First-principles data

compound	symmetry	method	bulk elastic modulus [GPa]	measured
tetragonal gadolinium molybdate	-	r2SCAN+U	62	-
CrO$_{32}$Zr$_{15}$	No. 1	r2SCAN meta-GGA	224	-
La5RuSn2	Pbam	r2SCAN+rVV10	52	-
CdLa$_2$Rh$_2$	No. 127	r2SCAN meta-GGA	81	-
zinc blende cadmium(II) selenide	-	r2SCAN meta-GGA	52	CdSe (P63mc): bulk modulus 53 GPa
CoGe$_2$O$_7$Sr$_2$	No. 113	r2SCAN+U	85	-
MnO$_2$ (manganese(IV) oxide)	No. 87	r2SCAN+U+rVV10	142	MnO2 (phase not stated): bulk modulus 340 GPa (polycrystal, adiabatic, Birch-Murnaghan fit, initial density 4.31 g/cm3, shock-wave Hugoniot)
monazite lanthanum orthophosphate	-	r2SCAN meta-GGA	116	bulk modulus 99 GPa (monazite)
Sc$_2$O$_3$ (scandium(III) oxide)	No. 167	r2SCAN meta-GGA	189	Sc2O3 (Ia-3): bulk modulus 189 GPa (powder, equation of state)
BaAgBi	P63/mmc	r2SCAN+rVV10	41	-
Ge$_2$O$_7$Sn$_2$	No. 5	r2SCAN meta-GGA	96	-
A15 Nb3Si	Pm-3n	r2SCAN meta-GGA	185	-
InSbTe	No. 62	r2SCAN+rVV10	25	-
Mg$_{26}$Se$_{27}$Si	No. 225	r2SCAN meta-GGA	66	-
Ba$_2$Mg$_5$Pb$_3$	No. 115	r2SCAN meta-GGA	34	-
Cr2Rh3	Cmcm	r2SCAN+rVV10	205	-
Heusler Co$_2$SnTi	-	r2SCAN meta-GGA	172	-
Ho$_2$In	No. 194	r2SCAN meta-GGA	60	-
Li$_2$Nb$_4$O$_{11}$	No. 15	r2SCAN meta-GGA	148	-
stannite Cu$_2$SiTe$_4$Zn	-	r2SCAN meta-GGA	57	-
Mn16O31N	Fmm2	r2SCAN+U	246	-
GeSiS3	P21/c	r2SCAN meta-GGA	14	-
alpha-Sr2CrO4	I4/mmm	r2SCAN meta-GGA	143	-
Fe$_{17}$Mn$_{12}$	No. 217	r2SCAN meta-GGA	115	-